PBEsol gives a 2D form of MnTe (cell parameters taken from CuTe) a net magnetization of 0.74 μ_B/atom.
r2SCAN predicts that MgCdZnO3 (P21, #4) (biaxial ε∥ = +3%, (001) plane) has an average volume per atom of 13.0 A^3/atom.
PBE gives CaPbZrTiO6 (Pm, #6) (biaxial ε∥ = +3%, (010) plane) a calculated band gap Eg of 2.89 eV.
As measured, unstrained MnSe (α, NaCl type, Fm-3m) has a density of 5.47 g/cm³ (X-ray lattice constant). LDA predicts that MnSe (I-4m2) (-1% biaxial strain in the (110) plane) has an a-axis lattice constant of 3.986 Å, a cell length c of 5.384 Å, a volumetric mass density of 5.202 g/cm3, a mean distance to the closest neighbouring atom of 2.405 Å, a d_min(Se–first shell) of 2.405 Å and a maximum distance from Se to its first-shell neighbors of 2.405 Å.
Experimentally, Na2MgC2O6 (R-3) at ambient pressure has a volume of 10.52 Å³/atom (diffraction). PBE gives eitelite Na2MgC2O6 (pressurized to 2.5 GPa) an average volume per atom of 10.5 A^3/atom.
LDA gives Ag5NiSn2 (Pmm2, #25) (+1.6% axial strain in the [001] direction) a calculated band gap Eg of 0.00 eV.
When unstrained MnO2 (P42/mnm) is measured, the volume is 9.21 Å³/atom (diffraction). PBEsol predicts that lambda-MnO2 (biaxial ε∥ = -1.5%, (001) plane) has an average volume per atom of 10.6 A^3/atom.
r2SCAN gives Hf2ZrWSi4 (Pmmm, #47) (pressurized to 12 GPa) an a-axis lattice constant of 3.688 Å, a cell parameter along the b axis of 4.515 Å, a cell length c of 7.452 Å, a volumetric mass density of 9.960 g/cm3, a mean distance to the closest neighbouring atom of 2.612 Å and a mean distance d_avg of the 12 nearest atoms from the W site of 2.808 Å.
In experiments on GaSb (F-43m), the Knoop hardness is 4.48 GPa (sphalerite, varies by 0.27 GPa with indenter orientation), the longitudinal speed of sound is 4.26 km/s (298 K), the transverse speed of sound is 2.52 km/s and the Debye temperature is 265 K (bulk value). PBE predicts that zinc-blende GaSb (F-43m) has a Vickers hardness HV from an empirical formula of 4.295 GPa, a polycrystalline P-wave velocity of 3.951 km/s, an aggregate shear-wave velocity VS of 2.317 km/s and an elastic Debye temperature θD of 246.1 K.
Measurements on SrRuO3 (orthorhombic perovskite, Pnma) find a saturation moment per atom of 0.28 μB. r2SCAN predicts that SrRuO3 (I4/mcm) has a net magnetization of 0.40 μ_B/atom.
HSE06 gives Ba3ZrTi2O9 (Pmm2, #25) (pressurized to 16 GPa) a calculated minimum direct band gap of 3.701 eV.
PBE gives CoAsP (P21) (-2.4% biaxial strain in the (001) plane) a maximum distance from P to its first-shell neighbors of 2.415 Å.
SevenNet-l3i5 (machine-learned potential) gives MoRuSi (F-43m) a polycrystalline P-wave velocity of 5.506 km/s, an aggregate shear-wave velocity VS of 1.690 km/s and an elastic Debye temperature θD of 227.1 K.
MACE-MPA-0 (machine-learned potential) gives In2TlAlSbAs3 (Cm, #8) a G_VRH of 19.05 GPa and a VRH-averaged elastic modulus E of 50.47 GPa.
When Rb2Te (phase not stated) is measured, the density is 3.62 g/cm³ (pycnometric). LDA gives Rb2Te (P63/mmc, #194) an a-axis lattice constant of 5.906 Å, a cell length c of 7.572 Å, a volumetric mass density of 4.334 g/cm3, a mean distance to the closest neighbouring atom of 3.535 Å, a d_min(Te–first shell) of 3.410 Å and a maximum distance from Te to its first-shell neighbors of 3.900 Å.
PBEsol gives Ba2BiTaO6 (R-3) (+1.6% biaxial strain in the (0001) plane) a (0001) out-of-plane strain of -1.493 %.
PBEsol gives BiAlS3 (P21/m) an enthalpy of formation of -0.73 eV atom⁻¹.
Experimentally, unstrained ScAlO3 (Pnma) has a volume of 9.30 Å³/atom (diffraction). SevenNet-l3i5 (machine-learned potential) predicts that ScAlO3 (Cm) (-2.4% uniaxial strain along [001]) has an average volume per atom of 11.3 A^3/atom.
PBE predicts that Ni3In2 (R-3m, #166) has an enthalpy of formation of -0.14 eV atom⁻¹.
LDA gives a 2D form of ordered SnSe0.5S0.5 (cell parameters taken from Ge2SeS) a valence band maximum below the vacuum level of 4.35 eV.
r2SCAN+D4 predicts that Hg2Sb2Te5 (P-3m1, #164) (remark: doubtful) has an electronic density of states near the Fermi level (within about 0.2 eV) of 0.194 states/eV per atom.
Experiment gives HgSe (F-43m) a Poisson's ratio of 0.361 (isotropic average of measured elastic constants). Experiment gives HgSe (zincblende, F-43m) a Debye temperature of 151 K (from elastic constants, low-temperature limit). PBEsol gives rock-salt HgSe an elastic tensor component C44 of 19.66 GPa, a Poisson's ratio (Hill) of 0.361, a polycrystalline P-wave velocity of 3.183 km/s, an aggregate shear-wave velocity VS of 1.484 km/s and an elastic Debye temperature θD of 175.3 K.
r2SCAN+rVV10 gives ordered NbS1.5Te0.5 (P3m1, #156) a volumetric mass density of 5.311 g/cm3, a mean distance to the closest neighbouring atom of 2.528 Å, an a-axis lattice constant of 3.422 Å, a cell length c of 12.63 Å and a mean distance d_avg of the 6 nearest atoms from the Nb site of 2.559 Å.
PBEsol gives AgCuGa2Se4 (I-4, #82) (biaxial ε∥ = -2%, (001) plane) an average volume per atom of 22.7 A^3/atom.
MACE-MPA-0 (machine-learned potential) predicts that RhCoCuAl (F-43m, #216) (remark: without LO-TO splitting) has an ω_max(Γ) of 289 cm^-1.
rVV10 predicts that W3MoS8 (P-6m2) (+2.4% shear strain between [0001] and [11-20]) has a total energy per atom referenced to zero strain of 0.467 meV/atom and a shear stress σs of 0.329 GPa.
r2SCAN gives Ba3AsPO8 (R3m, #160) (+1.5% axial strain in the [0001] direction) an a-axis lattice constant of 5.678 Å, a cell length c of 21.49 Å, a volumetric mass density of 5.363 g/cm3, a mean distance to the closest neighbouring atom of 1.870 Å, a d_min(O–first shell) of 1.541 Å and a maximum distance from O to its first-shell neighbors of 1.703 Å.
PBE predicts that Hf3N2O3 (Cmcm, #63) (pressurized to 8 GPa) has a hole eff. mass (directional harmonic avg.) of 0.991 m_e.
revPBE predicts that MgFeTe2 (P-4m2) (remark: not the ground state) has an enthalpy of formation of -0.26 eV atom⁻¹.
PBE predicts that InAlSb2 (P-4m2) has a hole eff. mass (directional harmonic avg.) of 0.085 m_e.
PBE predicts that C15b HfNi5 (+1.5% axial strain in the [110] direction) has an average volume per atom of 12.5 A^3/atom.
PBE predicts that Nb3Ni20C6 (Fm-3m, #225) has a net magnetization of 0.00 μ_B/atom.